DFT results

Q: What does r²SCAN give for tantalum niobium nitride (TaNbN<sub>2</sub>) [Pmm2, #25]?
A: The formation energy is -1.4 eV/atom.

Q: What does AM05 give for lanthanum iron sulfide (LaFeS<sub>3</sub>) [Pm-3m, #221]?
A: The electronic DOS in a window of about ±0.2 eV centered on the Fermi energy is 0.745 states/eV per atom, the near-E<sub>F</sub> spin polarization is -69.16 % and the largest on-site spin moment is 2.204 Bohr magnetons.

Q: What does PBEsol give for scandium oxide (Sc<sub>2</sub>O<sub>3</sub>) [P-42<sub>1</sub>c, #114]?
A: The formation energy is -3.5 eV/atom.
In experiments on Sc2O3 (Ia-3), the formation enthalpy is -455.6 kcal/mol (298 K).

Q: What does LDA give for CuAlCr2Se6 [R3]?
A: The net magnetization is 0.5 μ_B/atom.

Task: estimate the PET-OMat-S (machine-learned potential) result for NbSi2CGe2 [Imm2] (remark: without LO-TO splitting).
Answer: ω<sub>max</sub>(Γ) 784 cm^-1

Task: estimate the PET-MAD-S 1.6 (machine-learned potential) result for magnesite (MgCO<sub>3</sub>) [R-3c, #167] ((0001) biaxial strain, ε<sub>∥</sub> = +3%, ε<sub>⊥</sub> = 0).
Answer: ΔE vs. the undeformed cell 15.92 meV per atom and mean in-plane normal stress in the tension-positive convention 8.551 GPa

Task: estimate the PBEsol result for Cs<sub>2</sub>YAsSe [P-6m2, #187] ([11-20] axis strained by +2.4%, remaining dimensions unchanged).
Answer: average nearest-neighbor distance ⟨d<sub>NN</sub>⟩ 3.134 Å, minimum distance from As to its nearest neighbors 2.760 Å and distance from arsenic to the furthest atom in its first coordination sphere 2.764 Å

Q: What does PBEsol give for antifluorite Mg<sub>2</sub>Sn [Fm-3m, #225] (under 4.5 GPa)?
A: The calculated band-gap energy is 0.0 eV.
Experimentally, Mg2Sn (antifluorite, Fm-3m) at ambient pressure has a band gap of 0.36 eV (0 K).

Task: estimate the CHGNet 0.3.0 (machine-learned potential) result for hexagonal close-packed Ta (remark: doubtful: it relaxed to a cell whose proportions differ from the given one's by over 8%).
Answer: cell volume per atom 19 Å3/atom
In the lab, Ta (P-421m) shows a volume of 18.44 Å³/atom (295 K, diffraction).

Task: estimate the PET-OMat-S (machine-learned potential) result for HfNb<sub>7</sub>C<sub>2</sub>N<sub>6</sub> [Pmm2, #25].
Answer: cell volume per atom 11 Å3/atom

Task: estimate the PBEsol result for an atomically thin sheet of GeO (with the lattice vectors of NiO).
Answer: average nearest-neighbor distance ⟨d<sub>NN</sub>⟩ 2.124 Å, thickness d from the bottommost to the topmost atom 1.952 Å and mean distance between the germanium site and the 4 closest atoms 2.124 Å

Task: estimate the revPBE result for a sheet of TaTe2.
Answer: electronic DOS in a window of about ±0.2 eV centered on the Fermi energy 0.967 states/eV per atom

Task: estimate the GFN1-xTB (tight binding) result for MoSeS [P-3m1] (+0.8% biaxial strain in the (0001) plane) (remark: doubtful: it relaxed to a cell whose proportions differ from the given one's by over 8%).
Answer: orientationally averaged effective hole mass (harmonic average) 1.310 mₑ, ΔE vs. the undeformed cell 1.281 meV per atom and mean in-plane normal stress in the tension-positive convention 1.328 GPa

Q: What does PBE give for cobalt nickel silicide (CoNiSi<sub>4</sub>) [C2/m, #12]?
A: The calculated band-gap energy is 0.0 eV.

Task: estimate the SevenNet-0 (machine-learned potential) result for lanthanum copper vanadium sulfide (La<sub>2</sub>CuVS<sub>6</sub>) [Fm-3m, #225].
Answer: cell volume per atom 20 Å3/atom

Task: estimate the r²SCAN result for NaBaHfBiO<sub>6</sub> [F-43m, #216].
Answer: electron band mass 0.36 mₑ

Q: What does PBE give for antifluorite Li2Se [Fm-3m]?
A: The orientationally averaged effective hole mass (harmonic average) is 0.585 mₑ.

Q: What does PET-OMAD-S (machine-learned potential) give for GeSi<sub>2</sub> [C2/c, #15] (-3.6% (001) biaxial strain)?
A: The ΔE vs. the undeformed cell is 33.26 meV per atom and the mean in-plane normal stress in the tension-positive convention is -7.477 GPa.

Task: estimate the PBEsol result for indium gallium aluminum phosphide (InGaAlP<sub>3</sub>) [P3m1, #156] (+2% (10-10) biaxial strain).
Answer: calculated direct band gap 0.943 eV

Task: estimate the PBE result for TiSn [P-3m1].
Answer: ρ 5.671 g/cc, average nearest-neighbor distance ⟨d<sub>NN</sub>⟩ 2.769 Å, length of lattice vector a 4.409 Å, c 5.795 Å and mean distance between the titanium site and the 4 closest atoms 2.850 Å

Task: estimate the r²SCAN result for MnVN<sub>2</sub>Br<sub>2</sub> [P-6m2, #187].
Answer: net magnetization 1.0 μ_B/atom

Task: estimate the PBEsol result for CrB-type SrSi.
Answer: electronic DOS in a window of about ±0.2 eV centered on the Fermi energy 0.363 states/eV per atom

Task: estimate the PBE+D3(BJ) result for WSTe [R3m, #160].
Answer: cell volume per atom 20 Å3/atom

Task: estimate the PBE+D3 result for B2AlP2As [P3m1] (+1.2% uniaxial strain along [0001]).
Answer: lowest q = 0 optical phonon frequency ν<sub>opt</sub> (minus sign if imaginary) 106.8 cm^-1

Q: What does HSE06@PBE give for lutetium cadmium aluminum carbide (LuCdAlC<sub>2</sub>) [P-4m2, #115]?
A: The calculated direct band gap is 1.888 eV.

Q: What does SevenNet-0 (machine-learned potential) give for indium barium fluoride (InBaF3) [Pm-3m]?
A: The lowest q = 0 optical phonon frequency ν<sub>opt</sub> (minus sign if imaginary) is -235.8 cm^-1.

Q: What does HSE06@PBE give for Al4TeSe2S [P3m1]?
A: The calculated band-gap energy is 1.2 eV.

Task: estimate the Stillinger-Weber (force field) result for CdZn<sub>5</sub>S<sub>3</sub>Se<sub>3</sub> [Cm, #8] (+3% (100) biaxial strain).
Answer: ΔE vs. the undeformed cell 18.30 meV per atom and mean in-plane normal stress in the tension-positive convention 4.270 GPa

Q: What does PBE give for tin iron germanide (SnFeGe) [Ima2, #46] (spin-polarized, FM)?
A: The net magnetization is 0.4 μ_B/atom.

Task: estimate the revTPSS result for aluminum niobium oxide (AlNbO<sub>4</sub>) [P-4m2, #115] (remark: doubtful).
Answer: orientationally averaged effective hole mass (harmonic average) 1.029 mₑ

Q: What does PBE give for CrZn2Te3 [Imm2]?
A: The ρ is 5.239 g/cc, the average nearest-neighbor distance ⟨d<sub>NN</sub>⟩ is 2.678 Å, the length of lattice vector a is 4.330 Å, the cell parameter along the b axis is 13.21 Å, the c is 6.269 Å and the mean distance between the chromium site and the 4 closest atoms is 2.703 Å.

Task: estimate the PET-OMat-S (machine-learned potential) result for Y<sub>2</sub>Re<sub>4</sub>SnGeC<sub>2</sub> [Amm2, #38].
Answer: formation energy -0.2 eV/atom